With PET-MAD-S 1.6 (machine-learned potential), we obtain for Cd2Sn2STe3 (Pmmm) a modulus of rigidity (Hill average) of 25.85 GPa and a Young's modulus E in the Hill approximation of 65.86 GPa.
Calculations on hexagonal CsMgCl3 (P63/mmc) (-1.5% biaxial strain in the (0001) plane) with PBE yield a strain component in the direction normal to (0001) of 0.244 %.
With r2SCAN, we obtain for face-centered cubic gold a volume of 17.6 A^3/atom. Measurements on it find a volume of 16.88 Å³/atom (293 K, diffraction).
With PET-OMat-S (machine-learned potential), we obtain for Co2Ag2In3Al3 (Pm) (-3% biaxial strain in the (001) plane) a strain energy of 11.91 meV atom⁻¹ and a mean in-plane normal stress in the tension-positive convention of -2.523 GPa.
With PBE, we obtain for tetragonal Cd$_6$S$_3$Se$_2$Te (P4/mmm, no. 123) (at 2 GPa) (remark: doubtful) an electronic DOS in a window of about ±0.4 eV centered on the Fermi energy of 0.150 states/eV per atom.
With PBE+U, we obtain for Na2GdAgI6 (R3) a net magnetization of 0.70 μB per atom.
With PBE, we obtain for hexagonal HfMo$_2$N$_3$ (P6$_3$/mmc, no. 194) a volume of 10.7 A^3/atom.
Calculations on GeSi2C2 (Imm2) with r2SCAN+rVV10 yield an electronic DOS in a window of about ±0.2 eV centered on the Fermi energy of 0.160 states/eV per atom.
With PET-OMAD-S (machine-learned potential), we obtain for monoclinic Hf$_2$ZrCN$_2$ (C2/m, no. 12) (Immm ordering) an energy per atom referenced to the C2 atomic arrangement of 1.818 meV atom⁻¹.
With PET-OMat-S (machine-learned potential), we obtain for rhombohedral Hf$_3$Si$_3$N$_8$ (R$\bar{3}$m, no. 166) (remark: without LO-TO splitting) a highest phonon wavenumber at q = 0 (without LO–TO splitting) of 836 cm⁻¹.
With PBEsol, we obtain for rutile MnF2 (P42/mnm) a maximum atom-resolved spin moment of 4.523 μ_B. Measurements on it find an ordered moment of 5 μB (rutile, for Mn).
Calculations on tetragonal SrCaTi$_2$O$_6$ (P4/mmm, no. 123) with LDA+U (remark: doubtful) yield a hole effective mass m$_h$* harmonically averaged over directions of 1.118 m_e.
Calculations on a sheet of GeSb2Se2Te2 (+0.75% biaxial strain in its plane) with PBEsol (remark: doubtful) yield an E$_{vac}$ − E$_{VBM}$ of 5.77 eV.
Calculations on Cu2FeSnSe4 (I-42m) (-1% uniaxial strain along [110]) with PBEsol yield a cell parameter a of 5.645 Å, a c-axis lattice parameter of 11.16 Å, a ρ of 5.769 g/cm³, a ⟨d$_{NN}$⟩ of 2.400 Å, a smallest first-neighbour distance of tin of 2.632 Å and a d$_{max}$ from Sn to its first coordination shell of 2.639 Å. Experimentally, unstrained Cu2FeSnSe4 (tetragonal, I-42m) has a = 5.705 Å and a density of 5.6 g/cm³.
Calculations on YSi2TaO8 (I-4m2) (+4.5% shear strain between [001] and [110]) with mBJ yield a computed E$_g$ of 4.81 eV.
Calculations on orthorhombic NbTa (Cmmm, no. 65) (constrained to the NbW lattice) with LAK yield a density of states at the Fermi level of 1.250 states/eV per atom and an average electron speed at the Fermi level of 5.924 10⁵ m/s.
With PBEsol, we obtain for orthorhombic zinc metastannate (ZnSnO$_3$) (Pca2$_1$, no. 29) a formation energy of -1.60 eV atom⁻¹.
With PBE, we obtain for tetragonal FePtNi$_3$ (I4mm, no. 107) an electronic DOS in a window of about ±0.2 eV centered on the Fermi energy of 1.314 states/eV per atom, a spin polarisation near the Fermi level of -67.49 % and a maximum atom-resolved spin moment of 2.755 μ_B.
Calculations on IrO2 (P42/mnm) (-1% uniaxial strain along [001]) with LDA yield a frequency of the lowest Γ-point optical mode (negative values denote imaginary frequencies) of 161.9 cm⁻¹.
Calculations on orthorhombic CuZr (Cmcm, no. 63) (biaxially strained by -1.5% in the (100) plane) with rev-vdW-DF2 yield an electronic DOS in a window of about ±0.2 eV centered on the Fermi energy of 0.991 states/eV per atom, an average electron speed at the Fermi level of 2.459 10⁵ m/s and a mean in-plane normal stress in the tension-positive convention of -2.394 GPa.
With PBEsol, we obtain for orthorhombic NbTiGe$_2$ (Cmmm, no. 65) an electronic DOS in a window of about ±0.2 eV centered on the Fermi energy of 0.550 states/eV per atom and an average electron speed at the Fermi level of 3.953 10⁵ m/s.
With PBE, we obtain for a sheet of Al4Te2SeS (remark: doubtful) an E$_{vac}$ − E$_{VBM}$ of 5.21 eV.
Calculations on trigonal MgCdNF (P3m1, no. 156) (at 6 GPa) with PBEsol yield a frequency of the lowest Γ-point optical mode (negative values denote imaginary frequencies) of 61.94 cm⁻¹.
With PBE, we obtain for HgNBr (P21/c) (at 4 GPa) a computed E$_g$ of 0.66 eV.